First-principles data

Q: What does HISS+SOC give for TaWSe3S (space group Pm) (+1.5% biaxial strain in the (001) plane)?
A: The density of states N(E) averaged over approximately EF ± 0.2 eV is 0.320 states/eV per atom.

Q: What does WC give for LiSrAs (space group P6_3/mmc)?
A: The E_form is -1.0 eV/atom.

Q: What does r2SCAN+rVV10 give for SnIn2Se2Te2 (space group R3m) (remark: without LO-TO splitting)?
A: The top zone-centre optical mode is 182 cm-1.

Task: estimate the DFT-r2SCAN result for Pb4MgTeSe4 (space group I4/m) (remark: without LO-TO splitting).
Answer: top zone-centre optical mode 165 cm-1

Q: What does r2SCAN+SOC give for Ca2Au3 (space group P-3m1)?
A: The E_form is -0.6 eV/atom.

Task: estimate the BEEF-vdW result for Zr2RuZn2 (space group I4/mmm).
Answer: density of states N(E) averaged over approximately EF ± 0.2 eV 0.811 states/eV per atom

Q: What does DFT-PBEsol give for Mg2HgZnS4 (space group R3m)?
A: The elastic modulus C13 is 43.74 GPa, the elastic modulus C33 is 107.1 GPa, the elastic modulus C44 is 16.35 GPa, the Hill-averaged Poisson ratio is 0.358, the isotropic aggregate VP is 4.623 km s⁻¹ and the transverse sound velocity vt of the polycrystalline aggregate is 2.173 km s⁻¹.

Q: What does DFT-HSE06 give for MgHfAg2 (space group Fm-3m)?
A: The E_form is 0.0 eV/atom.

Task: estimate the rMS-RPBEl result for RuPt3 (space group Pmmm).
Answer: density of states N(E) averaged over approximately EF ± 0.2 eV 1.263 states/eV per atom and mean Fermi velocity ⟨vF⟩ 3.489 10⁵ m/s

Q: What does SevenNet-0 (machine-learned potential) give for ZrAg5O3 (space group P31m)?
A: The softest optical mode frequency at q = 0 (negative if unstable) is 41.30 cm-1.

Task: estimate the DFT-HSE06 result for CaMn2P2 (space group P-3m1) (+0.75% uniaxial strain along [0001]) (remark: doubtful).
Answer: softest optical mode frequency at q = 0 (negative if unstable) 124.1 cm-1

Task: estimate the DFT-r2SCAN result for AlIn3SnO8 (space group Cm).
Answer: ε(0) 10

Task: estimate the r2SCAN+rVV10 result for AsSb3STe5 (space group R3m).
Answer: density 6.144 g/cm³, mean nearest-neighbour (NN) spacing 2.916 Å, length of lattice vector a 4.163 Å, lattice parameter c 59.98 Å and As-site bond length averaged over the 6 nearest neighbours 2.921 Å

Q: What does DFT-PBEsol give for hcp Co (space group P6_3/mmc) (+1.5% shear strain between [1-100] and [0001])?
A: The density of states N(E) averaged over approximately EF ± 0.2 eV is 0.847 states/eV per atom, the mean Fermi velocity ⟨vF⟩ is 3.463 10⁵ m/s, the near-EF spin polarization is -61.92 %, the highest spin moment of any atom is 1.632 Bohr magnetons, the E_strained − E_unstrained is 0.850 meV/atom and the shear stress τ is 1.714 GPa.
Experiment gives unstrained Co (P63/mmc) an ordered moment of 1.71 μB (powder, for Co).

Q: What does DFT-PBEsol give for GeSi5 (space group Imm2) (-2.25% uniaxial strain along [010])?
A: The softest optical mode frequency at q = 0 (negative if unstable) is 109.1 cm-1, the direction-averaged lattice contribution to the thermal conductivity at 300 K is 53.06 W m-1 K-1 and the isotopically pure lattice thermal conductivity κ_pure at 300 K, averaged over x, y and z is 57.69 W m-1 K-1.

Task: estimate the DFT-r2SCAN result for LuSF (space group P4/nmm).
Answer: average volume per atom 15 Å³/atom
In the lab, LuSF (R-3m) shows a volume of 18.72 Å³/atom (diffraction).

Q: What does DFT-HSE06 give for La2AgCu (space group P4/mmm) (remark: without LO-TO splitting)?
A: The top zone-centre optical mode is 107 cm-1.

Task: estimate the DFT-PBEsol result for Cs2TeSOF4 (space group Cm) (remark: without LO-TO splitting).
Answer: top zone-centre optical mode 787 cm-1

Q: What does r2SCAN+rVV10 give for NiSi2 (space group I4/mcm)?
A: The average volume per atom is 12 Å³/atom.
As measured, NiSi2 (Fm-3m) has a volume of 13.17 Å³/atom (diffraction).

Task: estimate the MN15-L result for ZrTiN2 (space group Pmmn).
Answer: density of states N(E) averaged over approximately EF ± 0.2 eV 0.352 states/eV per atom

Task: estimate the DFT-PBEsol result for rhombohedral BaTiO3 (-1.6% uniaxial strain along [1-100]).
Answer: E_strained − E_unstrained 2.348 meV/atom and uniaxial stress (tension positive) -3.837 GPa

Task: estimate the DFT-HSE06 result for beta-Cu2HgI4 (+3% uniaxial strain along [001], other dimensions held).
Answer: theoretical lowest direct bandgap 1.905 eV, E_strained − E_unstrained 2.179 meV/atom and uniaxial stress (tension positive) 0.672 GPa
Experiment gives Cu2HgI4 (I-42m) a band gap of 1.96 eV (film, optical measurement).

Q: What does PET-OMat-S (machine-learned potential) give for Li2RbPSe4 (space group I-42m)?
A: The E_form is -0.8 eV/atom.

Q: What does r2SCAN+D3(BJ) give for PoTe3Cl4 (space group Cm)?
A: The density is 5.104 g/cm³, the mean nearest-neighbour (NN) spacing is 2.678 Å, the length of lattice vector a is 13.52 Å, the b is 4.100 Å, the lattice parameter c is 10.67 Å and the conventional unit-cell parameter β is 126.2 °.

Q: What does CHGNet 0.3.0 (machine-learned potential) give for Ga4BAs5 (space group I-4m2)?
A: The average volume per atom is 21 Å³/atom.

Q: What does DFT-PBEsol give for In2BiSbSe4 (space group P2/m) (+1.6% biaxial strain in the (001) plane)?
A: The softest optical mode frequency at q = 0 (negative if unstable) is 30.24 cm-1.

Task: estimate the DFT-r2SCAN result for In2CS (space group P-4m2).
Answer: E_form 0.0 eV/atom

Q: What does DFT-r2SCAN give for Zn7S2Se2Te3 (space group R3m)?
A: The softest optical mode frequency at q = 0 (negative if unstable) is 26.50 cm-1, the direction-averaged lattice contribution to the thermal conductivity at 300 K is 8.101 W m-1 K-1, the lattice contribution to the thermal conductivity normal to the c axis at 300 K is 8.643 W m-1 K-1, the lattice thermal conductivity κL along c at 300 K is 7.017 W m-1 K-1 and the isotopically pure lattice thermal conductivity κ_pure at 300 K, averaged over x, y and z is 8.341 W m-1 K-1.

Q: What does PET-OMat-S (machine-learned potential) give for Fe5Ni (space group P4/mmm) (+1.5% uniaxial strain along [001]) (remark: not the ground state)?
A: The average volume per atom is 12 Å³/atom.

Task: estimate the DFT-HSE06 result for CrCoPt2 (space group P4/mmm) (remark: doubtful: the cell isn't fully relaxed).
Answer: density of states N(E) averaged over approximately EF ± 0.2 eV 0.466 states/eV per atom, near-EF spin polarization 21.68 % and highest spin moment of any atom 3.484 Bohr magnetons

Q: What does optB86b-vdW give for HfTi2B6 (space group P6/mmm) (on the lattice of HfZr2B6)?
A: The density of states N(E) averaged over approximately EF ± 0.2 eV is 0.151 states/eV per atom.

Task: estimate the DFT-r2SCAN result for YNi2In (space group P6_3/mmc).
Answer: density of states N(E) averaged over approximately EF ± 0.2 eV 0.677 states/eV per atom